Simulation summary

HfSeTe (space group P3m1) (at 4.5 GPa) was studied in optB88-vdW, where its frequency of the lowest Γ-point optical mode (negative values denote imaginary frequencies) equals 98.38 1/cm. Within DFT (r2SCAN), RhCu$_3$ (space group Pmm2) (remark: doubtful) is found to have an avg. Fermi velocity v$_F$ of 3.772 10⁵ m/s. nickel oxide (NiO) (space group R$\bar{3}$m) was studied in HISS, where its calculated E$_g$ equals 5.76 eV. Experiment gives it a band gap of 3.5 eV (4 K, optical reflectivity). HgIn$_4$As$_4$Se (space group R3m) was studied in PET-MAD-S 1.6 (machine-learned potential) (remark: without LO-TO splitting), where its top zone-centre optical mode equals 225 1/cm. Within HSE06+D3(BJ), AlInSi$_2$S$_6$ (space group Cm) (+1.2% uniaxial strain along [100]) is found to have a frequency of the lowest Γ-point optical mode (negative values denote imaginary frequencies) of 66.47 1/cm. CdSnZn$_2$Te$_4$ (space group C2/m) (+2% biaxial strain in the (010) plane) was studied in hybrid DFT (HSE06), where its average volume per atom equals 27.1 A^3/atom. BAl$_6$N$_6$As (space group R3m) was studied in hybrid DFT (HSE06), where its calculated E$_g$ equals 0.00 eV. rutile tin dioxide (space group P4$_2$/mnm) (+1.6% uniaxial strain along [110]) was studied in LAK, where its strain-induced change in total energy equals 3.191 meV per atom and its uniaxial stress (tension positive) equals 5.513 GPa. Al2In2N2PAs (space group Pmm2) (+1% biaxial strain in the (100) plane) was studied in TM, where its electronic density of states near the Fermi level (within about 0.2 eV) equals 0.227 states/eV per atom, its strain-induced change in total energy equals 1.384 meV per atom and its average in-plane stress (σ$_{xx}$ + σ$_{yy}$)/2 (tensile > 0) equals 1.310 GPa. Ta$_2$WO$_8$ (space group Cm) was studied in hybrid DFT (HSE06), where its calculated E$_g$ equals 3.20 eV. Within SCAN+rVV10, Ba$_2$CaTe$_3$ (space group P$\bar{3}$m1) is found to have a harmonic mean of the directional hole effective masses of 0.412 m₀. TlZnF$_3$ (space group Pm$\bar{3}$m) was studied in DFT (r2SCAN), where its average volume per atom equals 14.0 A^3/atom. Within hybrid DFT (HSE06), MoPt$_2$ (space group Immm) (-1% uniaxial strain along [100]) (remark: without LO-TO splitting) is found to have a top zone-centre optical mode of 187 1/cm. SrZnW$_2$O$_8$ (space group I$\bar{4}$) was studied in r²SCAN+rVV10, where its average volume per atom equals 12.5 A^3/atom. Heusler ScNi$_2$In was studied in DFT (PBEsol), where its electronic density of states near the Fermi level (within about 0.2 eV) equals 0.604 states/eV per atom, its avg. Fermi velocity v$_F$ equals 4.940 10⁵ m/s, its intraband plasma frequency ω$_p$ (isotropic average) equals 5.330 eV and its direction-averaged ρλ equals 9.069 10⁻¹⁶ Ω m². HfZr$_2$N$_4$ (space group Cm) was studied in SevenNet-l3i5 (machine-learned potential), where its ΔE$_f$ equals -1.60 eV atom⁻¹.